Computed values

Task: estimate the GGA-PBEsol result for CuAu-ordered InGaP2 (P-4m2).
Answer: mean atomic volume 22.6 Å³ per atom

Q: What does PET-OMat-S (machine-learned potential) give for ScBiSbInO6 (#146) (pressurized to 2 GPa)?
A: The mean atomic volume is 14.4 Å³ per atom.

Q: What does HSE give for Mo3Ru intermetallic (#123)?
A: The mean atomic volume is 15.0 Å³ per atom.

Q: What does PET-OMAD-S (machine-learned potential) give for magnesium hafnium oxide (Mg2HfO4) (#12)?
A: The mean atomic volume is 12.7 Å³ per atom.

Q: What does GGA-PBEsol give for MgPbSn2S3Se (#6)?
A: The mean atomic volume is 23.8 Å³ per atom.

Q: What does GGA-PBEsol give for calcium magnesium phosphide (CaMg2P2) (#164) (-3.6% uniaxial strain parallel to [0001])?
A: The mean atomic volume is 20.7 Å³ per atom.

Task: estimate the r2SCAN+rVV10 result for Cu2CdPbS2Te2 (Fmm2) (at 2 GPa).
Answer: mean atomic volume 25.1 Å³ per atom

Q: What does rigid-ion Morse (force field) give for SrZrSi2O7 (#63)?
A: The mean atomic volume is 13.2 Å³ per atom.
Experiment gives SrZrSi2O7 (P21/c) a volume of 13.28 Å³/atom (295 K, diffraction).

Q: What does AM05 give for potassium rhodium telluride (KRhTe2) (#164)?
A: The mean atomic volume is 28.0 Å³ per atom.

Q: What does r²SCAN give for MoPd2Au2 (P-3m1)?
A: The mean atomic volume is 16.1 Å³ per atom.

Task: estimate the r²SCAN result for Sr2ZnAl7 intermetallic (#115).
Answer: mean atomic volume 21.8 Å³ per atom

Task: estimate the vdW-DF-cx result for rubidium potassium sodium arsenide (RbK3Na2As2) (#156) (-3% uniaxial strain parallel to [11-20]).
Answer: mean atomic volume 32.5 Å³ per atom

Q: What does GGA-PBEsol give for chalcopyrite MgSnP2 (+3.6% uniaxial strain parallel to [110])?
A: The mean atomic volume is 25.1 Å³ per atom.

Q: What does DFT-LDA give for indium gallium aluminum antimonide (InGaAl2Sb4) (#115)?
A: The mean atomic volume is 29.5 Å³ per atom.

Q: What does SevenNet-l3i5 (machine-learned potential) give for cadmium mercury zinc selenide (CdHg2Zn2Se5) (#160)?
A: The mean atomic volume is 27.7 Å³ per atom.

Task: estimate the r²SCAN result for potassium copper chloride (KCuCl2) (#122).
Answer: mean atomic volume 24.0 Å³ per atom

Q: What does B1WC give for palladium thallium bromide (PdTl2Br6) (#225)?
A: The mean atomic volume is 28.6 Å³ per atom.

Q: What does DFT-LDA give for hafnium titanium indium carbide (HfTi2InC) (#123)?
A: The mean atomic volume is 15.5 Å³ per atom.

Task: estimate the GGA-PBEsol result for MgCd3SeTe3 (#156) (+1.5% uniaxial strain parallel to [11-20]).
Answer: mean atomic volume 32.6 Å³ per atom

Task: estimate the r²SCAN result for CaIrSn intermetallic (#129).
Answer: mean atomic volume 23.1 Å³ per atom

Task: estimate the GGA-PBEsol result for InGa3P2Sb2 (#156) (+3% (0001) biaxial strain).
Answer: mean atomic volume 26.8 Å³ per atom

Task: estimate the rMS-RPBEl result for SrCaPt3Zn (R3m) (at 10 GPa).
Answer: mean atomic volume 17.8 Å³ per atom

Task: estimate the r²SCAN result for SrCa5P3At3 (#8).
Answer: mean atomic volume 31.8 Å³ per atom

Q: What does PET-OMAD-S (machine-learned potential) give for MgZr2Rh intermetallic (#99) (+1% uniaxial strain parallel to [110])?
A: The mean atomic volume is 19.2 Å³ per atom.

Task: estimate the GGA-PBEsol result for LiPtGa (P63/mmc).
Answer: mean atomic volume 14.3 Å³ per atom

Q: What does r²SCAN give for LaIrSi3 (I4mm)?
A: The mean atomic volume is 18.1 Å³ per atom.
Experiment gives it a volume of 18.04 Å³/atom (diffraction).

Task: estimate the rigid-ion Morse (force field) result for ilmenite-type ZnSnO3 (R-3).
Answer: mean atomic volume 11.2 Å³ per atom

Task: estimate the r²SCAN result for lanthanum zinc silicide (La2ZnSi) (#225).
Answer: mean atomic volume 25.8 Å³ per atom

Q: What does Hartree-Fock give for Al3P2As (#119) (+0.5% (001) biaxial strain)?
A: The mean atomic volume is 21.9 Å³ per atom.

Q: What does r2SCAN+D3(BJ) give for LaTeF (#187)?
A: The mean atomic volume is 24.0 Å³ per atom.

Q: What does r²SCAN give for MgNb2Ni3 (P4/mmm) (+0.8% biaxial strain in the (001) plane)?
A: The mean atomic volume is 14.0 Å³ per atom.

Task: estimate the PET-OMat-S (machine-learned potential) result for Pt5Sn intermetallic (#189).
Answer: mean atomic volume 16.4 Å³ per atom